DFT results

Calculations on SrHgSe2 (#26) with a Pourbaix diagram (r2SCAN+rVV10, with tabulated energies of ions and oxides) yield a peak proportion of atoms other than oxygen and hydrogen passing into solution or the gas phase in the −0.7 to 0.7 V window at pH 7 of 75 %, a volume of oxygen-bearing solid products relative to the original volume at the maximum Pourbaix decomposition energy (pH 7, −0.7 to 0.7 V) of 0.0 and a largest thermodynamic driving force for aqueous decomposition at pH 7 over the −0.7 to 0.7 V potential window of 0.67 eV/atom.

With r2SCAN, we obtain for NaGe2N3 (#36) a bulk modulus K of 152 GPa.

With r2SCAN, we obtain for LaOF (#129) a mass per unit volume of 5.97 g/cm^3, an energy above the lowest-energy combination of other phases of 33 meV per atom and an E_coh per atom of 6.68 eV/atom. When LaOF (CaF2 type, Fm-3m) is measured, the density is 6 g/cm³ (X-ray density from lattice constants, X-ray diffraction).

Calculations on cubic NaMgF3 with HSE06 yield an E_f of -3.33 eV/atom. Measurements on NaMgF3 (Pnma) find a formation enthalpy of -1702 kJ/mol (powder, 298 K, precipitation calorimetry).

With r2SCAN, we obtain for RbGd2Cl7 (Cmmm) a mass per unit volume of 3.44 g/cm^3, an energy above the lowest-energy combination of other phases of 36 meV per atom and an E_coh per atom of 4.33 eV/atom. In experiments on RbGd2Cl7 (Pnma), the density is 3.7 g/cm³ (Ce-doped).

Calculations on LiMgPdSn-type MnFeCoSi with r2SCAN (remark: the crystal is unstable) yield a negative of the reaction energy for F2 uptake of 10.73 eV per molecule.

With r2SCAN, we obtain for NdVO2N (#33) an E_f of -2.62 eV/atom.

Calculations on BaYCo4P4 (#123) with r2SCAN yield an E_f of -0.93 eV/atom.

With r2SCAN+rVV10, we obtain for AgCuO2 (#12) an E_f of -0.52 eV/atom.

With PBEsol+DMFT at 600 K with a fixed double counting, paramagnetic, we obtain for MnCoIrGe (#216) (double counting: fixed, kelvin: 600) a charge gap of the paramagnetic DMFT solution of 0.0 eV, a largest screened local moment along one axis from paramagnetic DMFT of 3.6 μB and a largest instantaneous local magnetic moment along one axis from DMFT of 3.74 μB.

With r2SCAN+D4, we obtain for PtSeS (P3m1) a volume per atom of 20.1 Å³ per atom.

Calculations on Li2NpSe3 (#65) with r2SCAN yield a volume per atom of 24.7 Å³ per atom.

With HSE06, we obtain for wurtzite MgS (#186) an E_f of -1.58 eV/atom. Experimentally, MgS (Fm-3m) has a formation enthalpy of -346 kJ/mol (298.15 K).

Calculations on NpSi2 (#141) with PBEsol yield an E_f of -0.22 eV/atom.

Calculations on SrZn2As2 (#164) with r2SCAN yield a mass per unit volume of 5.47 g/cm^3, an energy above the lowest-energy combination of other phases of -91 meV per atom and an E_coh per atom of 2.91 eV/atom.

With r2SCAN, we obtain for Th6Si2P (I4/mcm) a volume per atom of 26.9 Å³ per atom.

With evGW0, we obtain for Si5As3H (#12) a calculated band gap of 1.89 eV.

Calculations on Cs3Pb3Bi (R3c) with r2SCAN with spin-orbit coupling yield a r2SCAN spin splitting at the valence band maximum of 85 meV, a valence-band-edge Rashba constant calculated with r²SCAN of 0.56 eV Å, a r2SCAN spin splitting at the conduction band minimum of 163 meV, a r2SCAN Rashba coefficient α_R at the CBM of 0.53 eV Å and a fraction of the CBM spin texture along a single axis (r2SCAN) of 50 %.

With r2SCAN+rVV10, we obtain for KCu2NbS4 (#40) a mass per unit volume of 3.53 g/cm^3, an energy above the lowest-energy combination of other phases of -10 meV per atom and an E_coh per atom of 4.51 eV/atom.

With r2SCAN, we obtain for CrF2 (P-1) a mass per unit volume of 3.78 g/cm^3, an energy above the lowest-energy combination of other phases of 56 meV per atom and an E_coh per atom of 4.45 eV/atom. Experiment gives CrF2 (P21/c) a cohesive energy of 4.75 eV per atom (heats of formation). Experiment gives CrF2 (monoclinic, P21/c) a density of 3.79 g/cm³.

Calculations on K2FeO3 (#14) with r2SCAN yield a magnetic moment of 0.00 μ_B/atom.

With r2SCAN with spin-orbit coupling in second variation, we obtain for CaCu5-type YCo5 a r2SCAN orbital moment on the atom with the largest magnetic moment of 0.099 μB.

Calculations on Mg2GaO2(BO3) (P2/m) with r2SCAN yield a calculated direct gap E_g^dir of 2.50 eV.

Calculations on YMn2B2 (#139) with r2SCAN yield an E_f of -0.38 eV/atom.